silicon disulfide, two-dimensional structure by WC => IP 6.49 eV
Sr3GeO (space group Pnma), (001) surface, 10.6 Å film by HSE06 => IP 1.95 eV
ordered ZrS1.5Se0.5 (space group C2/m), two-dimensional structure, thickness of 2 layers by r2SCAN+rVV10 => IP 6.42 eV; vs experiment: ZrS1.5Se0.5 (alloy, P-3m1): ionisation energy = 6.74 eV ((001) face, photoemission threshold)
ordered In0.5Al0.5P0.25Sb0.75 (space group Cm), (010) slab, 6.6 Å thin film by PBEsol => IP 4.95 eV
InGa3N3As (space group Cm), (010) slab, 7.0 Å thin film by HSE06 => IP 5.60 eV
GeBi2Se4 (space group R-3m), two-dimensional structure, thickness of 2 layers by rVV10 => IP 5.58 eV
ordered In0.5Ga0.5P0.25Sb0.75 (space group P3m1), (11-20) slab, 10.8 Å thin film by HSE06 => IP 5.03 eV
ordered Ga0.4Al0.6P (space group R3m), (11-20) slab, 5.8 Å thin film by r2SCAN => IP 5.77 eV
Hf2Zr3S7Se3, sheet by optB86b-vdW => IP 6.12 eV
AgCd2GaO4 (space group I-42m), (100) slab, 7.7 Å thin film by LDA => IP 6.96 eV
ZrPd2O6 (space group P-31m), (11-20) slab, 10.2 Å thin film by r2SCAN+D3(BJ) => IP 6.87 eV
KNa2P (space group Pmmn), (010) slab, 6.4 Å thin film by vdW-DF3-opt2 => IP 2.93 eV
ordered BeSe0.5Te0.5 (space group I-42d), (110) slab, 9.5 Å thin film by WC => IP 5.73 eV
marcasite-type osmium ditelluride, (010) slab, 16.0 Å thin film by HSEsol => IP 5.06 eV
NaSr3Sb2H (space group Immm), (100) slab, 4.7 Å thin film by r2SCAN => IP 2.62 eV
ordered W0.4Mo0.6Se2, two-dimensional structure by TASK => IP 5.33 eV
BaGaSnH (space group P3m1), (11-20) slab, 4.5 Å thin film by HSE06 => IP 3.89 eV
Ga6PAs5 (space group C2), (100) surface, 6.0 Å film by HSE12 => IP 5.68 eV
ordered HgSe0.2Te0.8 (space group Cm), (010) slab, 4.6 Å thin film by r2SCAN => IP 5.26 eV
iron tetraphosphide (space group C222_1), (110) slab, 8.9 Å thin film by HSE06 => IP 6.01 eV
FrGaS2 (space group C2/c), (001) slab, 10.9 Å thin film by r2SCAN => IP 5.46 eV
GeSi5 (space group P2/c), (001) slab, 12.3 Å layer with hydrogen surface passivation by HISS (remark: doubtful: the cells may differ in a second way, such as a distortion that only some of them made, so their differences needn't come from the stated change) => IP 5.59 eV
InAl2P2As (space group P6_3mc), (10-10) slab, 10.4 Å thin film by HSE06 => IP 5.27 eV
cuprite cuprous oxide, (311) slab, 7.6 Å thin film by HISS => IP 6.04 eV; vs experiment: Cu2O (Pn-3m): ionisation energy = 5.4 eV